{"compound": "tetragonal Ru2Ge3", "system": "(001)-plane biaxial strain: +1.5%", "method": "DFT-r2SCAN", "volume per atom [A^3/atom]": 15.5, "observed": "unstrained Ru2Ge3 (P-4c2): volume 14.76 Å³/atom (diffraction)"}
{"compound": "L12 Fe3Pt", "space_group": "Pm-3m", "method": "MACE-MPA-0 (machine-learned potential)", "volume per atom [A^3/atom]": 13.1, "observed": "volume 12.97 Å³/atom (diffraction)"}
{"compound": "Ge3Si", "space_group": "R-3m", "method": "Tersoff (force field)", "volume per atom [A^3/atom]": 21.9}
{"compound": "SnGe7", "space_group": "Pmm2", "method": "DFT-PBEsol", "volume per atom [A^3/atom]": 24.3}
{"compound": "Ti4S7Te", "space_group": "R3m", "method": "MACE-MPA-0 (machine-learned potential)", "volume per atom [A^3/atom]": 21.0}
{"compound": "WO2 (tungsten dioxide)", "space_group": "P6_3/mmc", "method": "optB88-vdW", "volume per atom [A^3/atom]": 11.4, "observed": "WO2 (P21/c): volume 11.09 Å³/atom (diffraction)"}
{"compound": "SiGe", "space_group": "P-3m1", "method": "revPBE", "volume per atom [A^3/atom]": 22.4}
{"compound": "ZrNbO4", "space_group": "P4/mmm", "system": "uniaxial strain ε = +1.6% along [001]", "method": "DFT (LDA)", "volume per atom [A^3/atom]": 10.4}
{"compound": "ordered Ta0.75Nb0.25C", "space_group": "R-3m", "system": "(0001)-plane biaxial strain: -1.5%", "method": "PET-MAD-S 1.6 (machine-learned potential)", "volume per atom [A^3/atom]": 11.0}
{"compound": "TiTaVSi6", "space_group": "P2", "system": "-1% biaxial strain in the (100) plane", "method": "DFT-PBEsol", "volume per atom [A^3/atom]": 13.4}
{"compound": "Fe2CoNi", "space_group": "P4/mmm", "method": "MEAM (force field)", "remark": "doubtful: it relaxed to a cell whose proportions differ from the given one's by over 8%", "volume per atom [A^3/atom]": 11.4}
{"compound": "SnGe2SeTe2", "space_group": "P3m1", "system": "(0001)-plane biaxial strain: -0.75%", "method": "PET-OMAD-S (machine-learned potential)", "volume per atom [A^3/atom]": 26.1}
{"compound": "ordered Ge0.25Si0.75", "space_group": "P-6m2", "system": "(11-20)-plane biaxial strain: -0.75%", "method": "PET-OMAD-S (machine-learned potential)", "volume per atom [A^3/atom]": 20.4}
{"compound": "Sn2SSe", "space_group": "R-3m", "method": "DFT-r2SCAN", "volume per atom [A^3/atom]": 25.8}
{"compound": "CdLa2P2Te", "space_group": "P-6m2", "method": "PET-OMat-S (machine-learned potential)", "volume per atom [A^3/atom]": 34.8}
{"compound": "tetragonal WSi2", "space_group": "I4/mmm", "system": "-1.2% uniaxial strain along [001]", "method": "PET-MAD-S 1.6 (machine-learned potential)", "volume per atom [A^3/atom]": 13.2, "observed": "unstrained WSi2 (I4/mmm): volume 13.48 Å³/atom (diffraction)"}